Computed values

zinc tin nitride (ZnSnN2) (space group #187) by PBE+D3(BJ) → volume 14.9 Å³ per atom
GaAlCu2O4 (space group #149) by HSE06 hybrid DFT (remark: doubtful: it includes the strain energy of another functional's geometry) → energy relative to the P-3m1 order -4.109 meV/atom
VSeTe (space group #156) by PBE+D3(BJ) → net moment 0.28 μB per atom
Nb4CN3 (space group #65), +2.25% shear strain between [001] and [010] by r2SCAN meta-GGA → mean distance to the nearest neighbour 2.181 Å, shortest distance from Nb to its first shell of neighbours 2.138 Å, longest distance from Nb to its first shell of neighbours 2.297 Å
rutile tungsten(IV) oxide (space group #136) by DFT (PBEsol) → lattice constant a 4.955 Å, lattice constant c 2.670 Å, density 10.94 g/cm³, mean distance to the nearest neighbour 1.964 Å [measured: WO2 (P21/c): density = 11 g/cm³]
BaCu3O4 (space group Cmmm), +2% biaxial strain in the (001) plane by DFT (PBE) → volume 15.8 Å³ per atom [measured: unstrained BaCu3O4 (Cmmm): volume = 14.97 Å³/atom (diffraction)]
HfRu2PbO6 (space group #123) by rVV10 → calculated band gap 0.00 eV
cristobalite-type boron arsenate (space group #82), +1% uniaxial strain along [110] by PET-OMAD-S+D3(BJ) (machine-learned potential) (remark: without LO-TO splitting) → top optical phonon 921 cm⁻¹
cubic potassium bromoplatinate (space group #225) by GLLB-SC → mean electron mass 0.50 electron masses
GaInSb2 (space group #156), -2% biaxial strain in the (0001) plane by SevenNet-0 (machine-learned potential) → volume 32.5 Å³ per atom
Ge3Si3N8 (space group #174), +2% biaxial strain in the (0001) plane by r2SCAN meta-GGA → volume 11.7 Å³ per atom
W4S5Se3 (space group #6), Pm order with 45% unlike pairs by MACE-MPA-0+D3(BJ) (machine-learned potential) → volume 18.9 Å³ per atom
hexagonal tungsten mononitride (space group #187), at 8 GPa by DFT (PBEsol) (remark: without LO-TO splitting) → top optical phonon 509 cm⁻¹
wurtzite magnesium telluride (space group #186), -2.4% biaxial strain in the (0001) plane by DFT (PBEsol) (remark: without LO-TO splitting) → top optical phonon 275 cm⁻¹
trilithium bismuthide (Li3Bi) (space group #194), -2.4% uniaxial strain along [0001] by DFT (PBE) → lowest optical phonon at the zone centre (negative if imaginary) 37.08 cm⁻¹
Sr2TiSnO6 (space group P4/mmm), at 8 GPa by DFT (PBEsol) (remark: doubtful) → mean electron mass 0.61 electron masses
lithium bismuthate (LiBiO3) (space group #167) by HSE03 → calculated smallest direct gap 1.492 eV [measured: LiBiO3 (Pccn): optical gap = 1.63 eV (diffuse reflectance)]
GeSSe, sheet, -3% biaxial strain in its plane by DFT-LDA (remark: without LO-TO splitting) → top optical phonon 385 cm⁻¹
Al3GaInAs5 (space group #160), +0.75% biaxial strain in the (0001) plane by DFT (PBE) → strain normal to the (0001) plane -0.363 %
Nd2AlGaO6 (space group R-3) by SevenNet-l3i5 (machine-learned potential) → volume 11.4 Å³ per atom
rock-salt tin monoarsenide (space group #225) by DFT (PBE) → energy of formation -0.06 eV per atom
gold (Au) (space group #225), -0.8% uniaxial strain along [001] by DFT (PBEsol) → volume 17.0 Å³ per atom [measured: unstrained Au (Fm-3m): volume = 16.88 Å³/atom (293 K, diffraction)]
AlRuLa2O6 (space group #148), -1% uniaxial strain along [0001] by LDA (VWN) → net moment 0.10 μB per atom
GeSe, sheet, on the lattice of GeS by DFT-LDA → electron affinity 3.53 eV